Computed values

compound & space group & system & functional & mean atomic volume [A^3/atom] & measured \\
\hline
strontium bismuth tantalum oxide Sr$_{2}$BiTaO$_{6}$ & P2$_{1}$/c & - & r²SCAN & 15 & - \\
Ga3AlS6 & R3 & - & PBEsol & 18 & - \\
Ni3Au & Pm-3m & - & EAM (force field) & 12 & - \\
trigonal NbLiO$_{3}$ & - & +2.4% uniaxial strain along [0001] & PBE & 11 & unstrained NbLiO3 (R3c): volume 10.63 Å³/atom (293 K, diffraction) \\
Ti$_{2}$HfSiO$_{8}$ & Pmmm & at 7.5 GPa & PBEsol & 10 & - \\
barium calcium zirconium oxide BaCaZr$_{2}$O$_{6}$ & Cmmm & - & rigid-ion Morse (force field) & 14 & - \\
InGaNAs & R3m & -3% biaxial strain in the (0001) plane & PBE & 19 & - \\
magnesium manganese sulfide MgMn$_{4}$S$_{6}$ & R$\bar{3}$ & - & PBEsol & 15 & - \\
LaNiHgSi & Cmmm & +1% biaxial strain in the (001) plane & PET-OMat-S (machine-learned potential) & 21 & - \\
nickel cadmium titanium oxide NiCdTi$_{2}$O$_{6}$ & R3 & - & CHGNet 0.3.0 (machine-learned potential) & 11 & - \\
barium zinc tungsten oxide Ba$_{2}$ZnWO$_{6}$ & Fm$\bar{3}$m & -2.4% uniaxial strain along [110] & WC & 13 & unstrained Ba2ZnWO6 (Fm-3m): volume 13.37 Å³/atom (diffraction) \\
Co$_{2}$SO$_{4}$F$_{2}$ & C2/c & - & PBE+U & 11 & - \\